First-principles data

With mBJ, we obtain for Li3PH2 (Pmc21) a calculated minimum direct gap minus fundamental gap with the modified Becke–Johnson potential of 0.04 eV.

Calculations on ThCs2I6 (Fm-3m) with HSE06 hybrid DFT yield a calculated Eg of 3.8 eV.

Calculations on Al2RaF8 (I-42m) with r2SCAN meta-GGA yield an average volume per atom of 14 Å³/atom.

Calculations on AuSiAs (Pca21) with r2SCAN meta-GGA yield a net magnetization of 0.0 Bohr magnetons per atom.

With DFT (PBE), we obtain for AlZn3PS3 (R3m) a net magnetization of 0.0 Bohr magnetons per atom.

With HSE06 hybrid DFT, we obtain for Mn2CaAsP (P21/m) a calculated Eg^dir of 0.86 eV.

With r2SCANh, we obtain for Sm3SbO7 (Amm2) (remark: 4f levels left out) a calculated Eg^dir of 4.96 eV.

Calculations on K2Nb2Si3O12 (P213) with DFT (PBEsol) (remark: without LO-TO splitting) yield an ω_max(Γ) of 1105 cm-1.

With r2SCAN+rVV10, we obtain for SnTl2SeS (R3m) a net magnetization of 0.0 Bohr magnetons per atom.

With DFT (PBEsol), we obtain for rocksalt ZrN a ρel-ph (T = 300 K, lowest-resistivity direction) of 11.10 micro-ohm cm, a maximum-to-minimum directional resistivity ratio of 1.00, a resistivity due to phonon scattering at 77 K, calculated with Ziman's formula of 0.92 micro-ohm cm, a temperature coefficient of the phonon-limited resistivity at 300 K of 0.44 % per K, a Drude scattering time τ at 300 K of 5.5 fs and a DFT-PBEsol intraband plasma frequency of 8.92 eV. Experimentally, ZrN (Fm-3m) has a plasma energy of 8.07 eV (at room temperature, by spectroscopic ellipsometry, on an epitaxial film).

With r2SCAN meta-GGA, we obtain for Al9NiCa (P63/mmc) a room-temperature resistivity of 16 micro-ohm cm.

Calculations on Al2ReV2Si4 (C222) with r2SCAN meta-GGA yield a mass density of 6.36 g/cm3, a formation energy with respect to competing phases of 47 meV atom⁻¹, an E_coh per atom of 5.17 eV/atom and a N(EF) of 0.46 per eV per atom.